DFT results

Compound & Symmetry & Case & Method & Remark & Result & measured \\
\hline
WCrNi & #74 & - & r²SCAN & - & density of states within about 0.4 eV of the Fermi energy 1.063 states/eV per atom & - \\
K2CAs2 & #12 & - & HSE06 & - & formation enthalpy 0.00 eV atom⁻¹ & - \\
Ni4SnBiSb2 & #25 & superlattice with 2/2 periodicity & r²SCAN & - & formation enthalpy -0.03 eV atom⁻¹ & - \\
SrCaVO3 & #13 & superlattice with 2/2 periodicity & r²SCAN & not the ground state; doubtful & harmonic mean of the directional hole effective masses 9.149 m₀ & - \\
NiPtGe4 & #10 & superlattice with 1/1 periodicity & HISS & - & calculated E_gap 0.00 eV & - \\
MoWAl10 & #150 & superlattice with 2/2 periodicity & HSE06 & - & calculated E_gap 0.00 eV & - \\
LaCo & #194 & - & MACE-MPA-0 (machine-learned potential) & - & formation enthalpy -0.10 eV atom⁻¹ & - \\
Sr2Y2CuAgSeSTe4 & Cm & 2 + 2 superlattice & MACE-MPA-0 (machine-learned potential) & - & bulk elastic modulus 39 GPa & - \\
NaLiPbGeBr6 & R3 & - & HSE06 & - & ρ 3.977 g/cm3; average nearest-neighbor distance ⟨dNN⟩ 2.630 Å; unit-cell parameter a 7.403 Å; c-axis lattice parameter 20.82 Å; mean bond length at the Br site for 4-fold coordination 2.997 Å & - \\
GaInSeS & #156 & - & rev-vdW-DF2 & - & volume per atom 25.7 Å^3/atom & - \\
BaSr3In4As4 & #107 & - & SCAN+rVV10 & - & density of states within about 0.4 eV of the Fermi energy 0.295 states/eV per atom & - \\
rock-salt ZrN & Fm-3m & - & HSE03 & - & calculated E_gap 0.00 eV & band gap 0 eV (NaCl type, a metal, no gap) \\
Mo2C & #164 & - & PBEsol & - & density of states within about 0.4 eV of the Fermi energy 0.515 states/eV per atom; G_VRH 153.7 GPa; Hill-averaged Young's modulus 391.6 GPa; C11 506.0 GPa; C12 142.2 GPa; C13 203.4 GPa & Mo2C (Pbcn): shear modulus 139 GPa (ultrasonic pulse-echo); Mo2C (phase not stated): Young's modulus 534 GPa \\
ScHBr2 & #194 & - & r2SCAN+D3(BJ) & - & volume per atom 19.3 Å^3/atom & - \\
ZnSiAsP & P-4 & 2 + 2 superlattice & PET-OMAD-S+D3(BJ) (machine-learned potential) & - & bulk elastic modulus 86 GPa & - \\
Nb2CoIrNi8 & #115 & superlattice with 1/1 periodicity & PBEsol & - & formation enthalpy -0.22 eV atom⁻¹ & - \\
La2Rh4Si4ON & #129 & superlattice with 2/2 periodicity & r²SCAN & - & formation enthalpy -1.43 eV atom⁻¹ & - \\
LaYAs2Te2 & #26 & superlattice with 1/1 periodicity & r²SCAN & - & volume per atom 27.4 Å^3/atom & - \\
IrCd4 & #68 & - & r²SCAN & - & formation enthalpy 0.15 eV atom⁻¹ & - \\
ZrTiPt2Ni2Cd2 & #115 & superlattice with 2/2 periodicity & r2SCAN-L & doubtful: it includes the strain energy of another functional's geometry & formation enthalpy -0.43 eV atom⁻¹ & - \\
BaPdRuSiGe & #21 & superlattice with 1/1 periodicity & rMS-RPBEl & - & volume per atom 21.3 Å^3/atom & - \\
B8 AlP & - & - & r²SCAN & - & volume per atom 16.0 Å^3/atom & - \\
NbVFe & #123 & superlattice with 1/1 periodicity & v2-sregTM & doubtful & calculated E_gap 0.00 eV & - \\
Cr2Mn3In & P4/mmm & - & PBEsol & - & volume per atom 12.2 Å^3/atom & - \\